| Crystal | Space group | Case | Theory | Remark | Result | lab value |
|---|---|---|---|---|---|---|
| YMg | Pm-3m, no. 221 | same cell size and shape as YZn | PET-OMAD-S (machine-learned potential) | - | bulk modulus 79 GPa | - |
| YNbO4 | I-4m2, no. 119 | ε_[110] = +1%, uniaxial | MACE-MPA-0 (machine-learned potential) | - | volume 15.4 Å³/atom | unstrained YNbO4 (C2/c): volume = 12.22 Å³/atom (diffraction) |
| PdHf2 | Fm-3m, no. 225 | same cell size and shape as PdAl2 | DFT (PBE) | - | density of states within about 0.2 eV of the Fermi level 1.175 states/eV per atom; mean Fermi velocity 4.084 10⁵ m/s | - |
| Ga3AlN4 | P3m1, no. 156 | -0.5% equibiaxial strain in (0001) | DFT-LDA | - | hole mass (harmonic mean over directions) 0.561 m_e; energy relative to the unstrained cell 0.851 meV/atom; mean in-plane stress, positive in tension -2.350 GPa | - |
| Al2PSb | R3m | -1% uniaxial strain along [0001] | DFT (PBE) | - | calculated smallest direct gap 0.373 eV | - |
| YGe2SbTe5 | P3m1, no. 156 | external pressure of 1 GPa | rev-vdW-DF2 | - | change in volume -2.260 % | - |
| Zn3SSe2 | I-4m2 | -3% uniaxial strain along [001], other dimensions held | MACE-MPA-0 (machine-learned potential) | without LO-TO splitting | top optical phonon 285 cm-1 | - |
| Li2MgZrO4 | I-4m2 | -0.8% uniaxial strain along [001] | PBE0 | - | calculated band gap 5.48 eV | - |
| Bi2SbTe3 | P3m1, no. 156 | ε_[1-100] = +2.4%, uniaxial | PBE+D3(BJ) | - | energy relative to the unstrained cell 2.841 meV/atom; uniaxial stress, positive in tension 1.178 GPa | - |
| cubic SrVO3 | - | -0.5% equibiaxial strain in (111) | DFT (PBEsol) | - | net moment 0.00 μB/atom | - |
| In6TeSSe4 | - | isolated sheet, uniaxial ΔL/L0 = +1.6% along the in-plane direction orthogonal to a shortest lattice vector | HSE06@PBE | - | calculated band gap 2.05 eV | - |
| Fe7CoNi6 | P4/mmm | - | r2SCAN meta-GGA | - | net moment 1.80 μB/atom | - |
| KTlIn2C2 | P-6m2 | - | r2SCAN meta-GGA | - | density of states within about 0.2 eV of the Fermi level 0.191 states/eV per atom | - |
| Lu4HfO4Se4 | C2/m, no. 12 | - | DFT (PBE) | - | mean distance from the Hf site to its 2 nearest neighbours 2.058 Å | - |
| RbLuSe2 | R-3m | +2.25% shear strain between [11-20] and [1-100] | DFT (PBE) | without LO-TO splitting | top optical phonon 168 cm-1 | - |
| LiGaS2 | R3m, no. 160 | - | DFT (PBE) | - | mean electron mass 0.38 m_e | - |